RbLiTeI₆ (P312) by HSE06 => calculated least direct gap 2.54 eV, calculated band gap with spin-orbit coupling 2.05 eV, calculated least direct gap with spin-orbit coupling 2.07 eV
C16H12N4O22Rb2U (P-1) by r2SCAN+U => calculated least direct gap 2.73 eV, calculated band gap with spin-orbit coupling 2.54 eV, calculated least direct gap with spin-orbit coupling 2.54 eV
InTiSbO6 (P-31c) by HSE06 => calculated least direct gap 4.35 eV, calculated band gap with spin-orbit coupling 4.29 eV, calculated least direct gap with spin-orbit coupling 4.35 eV
NaCaSiO₃(OH) (P2₁) by GW (G0W0@r2SCAN) => calculated least direct gap 7.81 eV, quasiparticle weight at valence top 0.80, quasiparticle weight at conduction bottom 0.87
C₆H₁₄N₈O₁₀S (C2/c) by r2SCAN+rVV10 => calculated least direct gap 3.54 eV
half-Heusler ZrNiSn by HSE06 => calculated least direct gap 1.23 eV, calculated band gap with spin-orbit coupling 0.58 eV, calculated least direct gap with spin-orbit coupling 1.08 eV [expt.: smallest direct gap = 1.0 eV (half-Heusler, single crystal, optical reflectivity with Kramers-Kronig analysis), band gap = 0.46 eV (activation of high-temperature resistivity)]
(C₂H₆OS)(CH₂Cl₂) (P1̄) by HSE06 => calculated least direct gap 5.27 eV, calculated band gap with spin-orbit coupling 5.24 eV
Tl3Ca2US6 (C2/m) by HSE06 => calculated least direct gap 2.43 eV
NaPbMnCl₆ (C2) by r2SCAN+U+rVV10 => calculated least direct gap 0.62 eV, calculated band gap with spin-orbit coupling 0.48 eV
TlNpNbO₆ (P3̄1c) by r2SCAN+U => calculated least direct gap 2.08 eV, calculated band gap with spin-orbit coupling 1.61 eV
LiLaNp₂O₈ (Cmmm) by r²SCAN => calculated least direct gap 1.53 eV, calculated band gap with spin-orbit coupling 1.15 eV
ZrTaN₃ (Pnma) by r²SCAN => calculated least direct gap 0.17 eV, calculated band gap with spin-orbit coupling 0.18 eV